Hg4MgSeTe4 (I-4), +1.5% [110] uniaxial strain by MACE-MPA-0 (machine-learned potential) → average volume per atom 35.4 Å³/atom
CdSeTeZn (R3m) by GGA-PBE → average volume per atom 29.4 Å³/atom
BInN2 (P3m1) by MS2 → hole eff. mass (directional harmonic avg.) 0.371 m₀
Pb2BiNbO6 (lead bismuth niobium oxide) (Pmm2) by MACE-MPA-0 (machine-learned potential) → average volume per atom 18.0 Å³/atom
NbWMo6 (Pmmm), +3.6% uniaxial strain along [100] by GGA-PBE → unit-cell edge length a 3.293 Å, lattice parameter b 6.309 Å, cell parameter along the c axis 6.310 Å, density 10.80 g/cm3, mean NN distance 2.765 Å, shortest W–neighbor distance in the first coordination shell 2.774 Å
Fe-Co compound FeCo3 (Pmm2), ε_biax = +0.5% in the (001) plane by GGA-PBEsol → unit-cell edge length a 2.479 Å, lattice parameter b 4.068 Å, cell parameter along the c axis 4.250 Å, density 9.012 g/cm3, mean NN distance 2.453 Å, shortest Co–neighbor distance in the first coordination shell 2.446 Å
Ni (Fm-3m) by rVV10 → average volume per atom 11.1 Å³/atom; vs experiment: volume 10.94 Å³/atom (diffraction)
Hf3ZrO8 (hafnium zirconium oxide) (Pmm2), ε_biax = +2.4% in the (100) plane by GGA-PBE → unit-cell edge length a 3.531 Å, lattice parameter b 7.366 Å, cell parameter along the c axis 5.368 Å, density 8.976 g/cm3, mean NN distance 2.055 Å, shortest Zr–neighbor distance in the first coordination shell 2.050 Å
CNTh (C2/m) by r²SCAN → unit-cell edge length a 7.004 Å, lattice parameter b 3.966 Å, cell parameter along the c axis 7.353 Å, density 8.420 g/cm3, mean NN distance 1.992 Å, angle between the a and c axes of the conventional cell 94.63 degrees
Sc2InN3 (scandium indium nitride) (P-3m1) by r2SCAN+D3(BJ) → one-third of the trace of the high-frequency dielectric tensor 8.477, long-wavelength index of refraction (isotropic average) 2.912
NaBiCl4, sheet, +2% biaxial strain in its plane by PBEsol+D3 → ionization potential (IP) 7.45 eV
Mg2Cd2Se3Te (Pmm2) by GGA-PBE (remark: doubtful) → hole eff. mass (directional harmonic avg.) 0.637 m₀